Calculated properties

## BaS (R3m, rhombohedral), on the lattice of SrS
evGW0@PBEsol results
calculated band gap: 3.15 eV
observed: unstrained BaS (Fm-3m): band gap 4.0 eV

## Pd$_5$InP (P4/mmm, tetragonal)
vdW-DF2 results
volume: 17.6 Å³ per atom

## TiPdGe (F-43m), +0.75% biaxial strain in the (110) plane
vdW-DF-C09 results
volume: 17.3 Å³ per atom
observed: unstrained TiPdGe (P-62m): volume 15.52 Å³/atom (293 K, diffraction)

## NaTbO$_2$ (I4$_1$/amd, tetragonal), -0.5% biaxial strain in the (001) plane
HISS results
net moment: 1.50 μB per atom

## Sc$_2$InAl$_3$N$_6$ (P-3m1, trigonal)
SCAN0 results
calculated band gap: 3.40 eV

## Pd$_2$Al (Cmc2$_1$, orthorhombic), on the lattice of Au2Al
HSE06 results
remark: doubtful: it relaxed to a cell whose proportions differ from the given one's by over 8%
lowest optical phonon at the zone centre (negative if imaginary): 61.31 cm⁻¹

## MgSn$_2$Zn$_2$O$_5$ (R3m, rhombohedral)
PBEsol results
remark: without LO-TO splitting
top optical phonon: 543 cm⁻¹

## Ba$_3$SrN$_4$Br$_2$ (P1, triclinic), on the lattice of Ba3SrN4I2
HSE06 results
density of states within about 0.2 eV of the Fermi level: 0.152 states/eV per atom

## TiAg (P-6m2), 1 + 1 superlattice
PBEsol+DMFT results
largest lasting moment of a d shell in the paramagnet: 0.331 μB
largest instantaneous moment of a d shell: 1.726 μB
mass enhancement of the quasiparticles: 1.277

## ScZr$_4$In (Cmmm, orthorhombic)
HSEsol results
calculated band gap: 0.00 eV

## Pt$_7$Al (Fm-3m, cubic)
optB86b-vdW results
bulk modulus: 253 GPa

## In$_4$AlPSb$_4$ (R3m, rhombohedral)
HISS results
remark: doubtful
calculated band gap: 0.36 eV

## Y$_2$VCu$_3$ (R-3m, rhombohedral), on the lattice of Y2VIr3
r2SCAN results
density of states within about 0.2 eV of the Fermi level: 0.734 states/eV per atom
spin polarisation near the Fermi level: 0.52 %
largest spin moment on one atom: 2.525 μB

## ScRu$_2$P$_2$ (I4/mmm, tetragonal)
MACE-MPA-0 (machine-learned potential) results
remark: without LO-TO splitting
top optical phonon: 430 cm⁻¹

## Zr$_2$O (P-3m1, trigonal)
LDA results
volume: 15.4 Å³ per atom

## CaMg$_3$ (P6$_3$/mmc, hexagonal)
N12-SX results
density of states within about 0.2 eV of the Fermi level: 0.458 states/eV per atom